{"formula": "HfTe₅", "sg": "Cmcm, no. 63", "case": "-3% uniaxial strain along [100]", "xc": "rev-vdW-DF2", "mean atomic volume [Å^3/atom]": 32.7, "experiment": "unstrained HfTe5 (Cmcm): volume 32.95 Å³/atom (diffraction)"}
{"formula": "LuSbO₄", "sg": "P2/c, no. 13", "xc": "DFT (PBEsol)", "⟨d⟩ from the Sb site to its 4 NNs [Å]": 1.985}
{"formula": "Sc2ZrCo3", "sg": "P4/mmm", "xc": "DFT-LDA", "remark": "doubtful", "mean atomic volume [Å^3/atom]": 14.4}
{"formula": "RuAgF6", "sg": "R-3", "case": "-1.2% uniaxial strain along [0001]", "xc": "HSE06 hybrid DFT", "lattice constant a [Å]": 5.631, "cell length c [Å]": 15.03, "density [g/cm³]": 3.899, "average nearest-neighbor distance ⟨dNN⟩ [Å]": 1.938, "minimum first-shell distance around F [Å]": 1.863, "longest center-to-vertex distance in the F coordination polyhedron [Å]": 1.863}
{"formula": "CS₂", "sg": "Pnma, no. 62", "case": "at 2 GPa", "xc": "rVV10", "mean atomic volume [Å^3/atom]": 21.7}
{"formula": "Ag₄Au₄Pt", "sg": "I4/mmm, no. 139", "xc": "PET-MAD-S 1.6 (machine-learned potential)", "formation enthalpy [eV/atom]": -0.03}
{"formula": "orthorhombic PdSi", "xc": "optB88-vdW", "D(E) averaged from about 0.2 eV below to about 0.2 eV above EF [states/eV per atom]": 0.260, "Hill-averaged shear modulus GH [GPa]": 54.63, "Hill-averaged Young's modulus [GPa]": 144.5, "Poisson's ratio (Hill)": 0.322, "speed of sound (longitudinal, polycrystalline) [km/s]": 5.363, "transverse elastic wave velocity in the polycrystal [km/s]": 2.746}
{"formula": "Al7P6Sb", "sg": "Cm", "case": "+0.75% uniaxial strain along [010]", "xc": "GFN1-xTB (tight binding)", "strain energy Es [meV per atom]": 0.367, "longitudinal stress in uniaxial tension (+) or compression (−) [GPa]": 0.718}